Simulation summary

HSE06 predicts that As2Cs2Si (P42/mcm, No. 132) has a theoretical minimum vertical gap between the valence and conduction bands of 1.97 eV and a theoretical Eg (with SOC) of 1.55 eV.
HSE06 predicts that Ba2KO5V (I4/mcm, No. 140) has a theoretical minimum vertical gap between the valence and conduction bands of 2.96 eV.
HSE06 gives HfMgO12W3 (P213, No. 198) a theoretical minimum vertical gap between the valence and conduction bands of 5.71 eV.
HSE06 gives Ba2O5Ti (P212121, No. 19) a theoretical minimum vertical gap between the valence and conduction bands of 5.78 eV and a theoretical Eg (with SOC) of 5.74 eV.
HSE06 gives B3 BeTe a theoretical minimum vertical gap between the valence and conduction bands of 4.47 eV, a theoretical Eg (with SOC) of 2.35 eV, a crystallographic density Dx of 5.07 g/cm³ and a ΔE vs. competing phases of -500 meV per atom. Experiment gives it a smallest direct gap of 4.2 eV, a band gap of 2.7 eV (zincblende) and a density of 5.09 g/cm³ (zincblende, calculated (X-ray) density).
r2SCAN predicts that La2O10Th2U (R-3m, No. 166) has a theoretical minimum vertical gap between the valence and conduction bands of 1.71 eV.
HSE06 gives CrGeRbS2Se2 (R3, No. 146) a theoretical minimum vertical gap between the valence and conduction bands of 1.95 eV and a theoretical Eg (with SOC) of 1.55 eV.
HSE06 predicts that Ga2STe2 (Cc, No. 9) has a theoretical minimum vertical gap between the valence and conduction bands of 2.37 eV and a theoretical Eg (with SOC) of 2.15 eV.
HSE06 gives Br2Cd2Sb (P21/c, No. 14) a theoretical minimum vertical gap between the valence and conduction bands of 1.60 eV and a theoretical Eg (with SOC) of 1.50 eV.
r2SCAN+U gives O7WY3 (Cmcm, No. 63) a theoretical minimum vertical gap between the valence and conduction bands of 1.50 eV.
HSE06 predicts that ordered Al2PI1.625Br1.375 (P1, No. 1) has a theoretical minimum vertical gap between the valence and conduction bands of 3.05 eV.
PBEsol gives BaBi2Ca5O6SiSr (Cmcm, No. 63) a theoretical minimum vertical gap between the valence and conduction bands of 0.95 eV.
HSE06 predicts that Ba2In2Se5 (Pbca) has a theoretical minimum vertical gap between the valence and conduction bands of 2.36 eV.
HSE06 gives gamma-O7Si2Y2 (P21/c, No. 14) a theoretical minimum vertical gap between the valence and conduction bands of 6.80 eV.
HSE06 predicts that Ca3CdO4 (C2/m, No. 12) has a theoretical minimum vertical gap between the valence and conduction bands of 4.53 eV, a theoretical Eg (with SOC) of 4.27 eV, a crystallographic density Dx of 4.54 g/cm³ and a ΔE vs. competing phases of 1 meV per atom.
HSE06 gives CuAlO2 (I-4m2) a theoretical minimum vertical gap between the valence and conduction bands of 4.48 eV, a crystallographic density Dx of 4.03 g/cm³ and a ΔE vs. competing phases of 124 meV per atom. Experimentally, CuAlO2 (rhombohedral, R-3m) has a density of 5.104 g/cm³ (X-ray).
HSE06 gives As4Cu6Li2Mg2Na2S13 (I222, No. 23) a theoretical minimum vertical gap between the valence and conduction bands of 2.43 eV, a crystallographic density Dx of 3.23 g/cm³ and a ΔE vs. competing phases of 27 meV per atom.
HSE06 predicts that Bi3KO5 (Pc, No. 7) has a theoretical minimum vertical gap between the valence and conduction bands of 3.17 eV.
HSE06 gives CeSe3Tb (R3c, No. 161) (remark: 4f levels left out) a theoretical minimum vertical gap between the valence and conduction bands of 3.18 eV and a theoretical Eg (with SOC) of 2.86 eV.
HSE06 gives Ge7S3 (P-3, No. 147) a theoretical minimum vertical gap between the valence and conduction bands of 0.95 eV, a theoretical Eg (with SOC) of 0.86 eV, a crystallographic density Dx of 3.97 g/cm³ and a ΔE vs. competing phases of 36 meV per atom.
HSE06+D3 predicts that F2Mo2O7Ti (C2/c, No. 15) has a theoretical minimum vertical gap between the valence and conduction bands of 3.10 eV, a theoretical Eg (with SOC) of 3.04 eV, a crystallographic density Dx of 4.21 g/cm³ and a ΔE vs. competing phases of 74 meV per atom.
HSE06 gives Al2Mg2Se5 (R-3m, No. 166) a theoretical minimum vertical gap between the valence and conduction bands of 2.13 eV and a theoretical Eg (with SOC) of 1.99 eV.
r2SCAN+U gives CaCuF4 (I4/mcm, No. 140) a theoretical minimum vertical gap between the valence and conduction bands of 3.83 eV.
r2SCAN predicts that Hf2LaN4 (P21/c, No. 14) (NSP calculation) has a theoretical minimum vertical gap between the valence and conduction bands of 1.46 eV.
HSE06 predicts that HfMgO3 (R-3, No. 148) has a theoretical minimum vertical gap between the valence and conduction bands of 6.78 eV and a theoretical Eg (with SOC) of 6.74 eV.
HSE06 predicts that ordered Sn0.5Ge0.5Se0.5S0.5 (Pmc21, No. 26) has a theoretical minimum vertical gap between the valence and conduction bands of 1.12 eV and a theoretical Eg (with SOC) of 0.75 eV.
HSE06 gives RbScTe2 (P63/mmc) a theoretical minimum vertical gap between the valence and conduction bands of 2.29 eV and a theoretical Eg (with SOC) of 1.30 eV.
HSE06 gives Ba2MgB6O12 (R-3) a theoretical minimum vertical gap between the valence and conduction bands of 7.55 eV and a theoretical Eg (with SOC) of 7.19 eV. In the lab, it shows an optical gap of 6.97 eV (single crystal, UV transmission cut-off).
HSE06 predicts that BaSe2Zn (Pnma, No. 62) has a theoretical minimum vertical gap between the valence and conduction bands of 2.45 eV and a theoretical Eg (with SOC) of 2.38 eV.
HSE06 predicts that Mg3Se2Te (Imm2, No. 44) has a theoretical minimum vertical gap between the valence and conduction bands of 3.02 eV and a theoretical Eg (with SOC) of 2.90 eV.
HSE06 gives LiAsTeO6 (P312) a theoretical minimum vertical gap between the valence and conduction bands of 4.95 eV and a theoretical Eg (with SOC) of 4.73 eV.
r2SCAN gives BLiO5Te (C2/c, No. 15) a theoretical minimum vertical gap between the valence and conduction bands of 3.11 eV.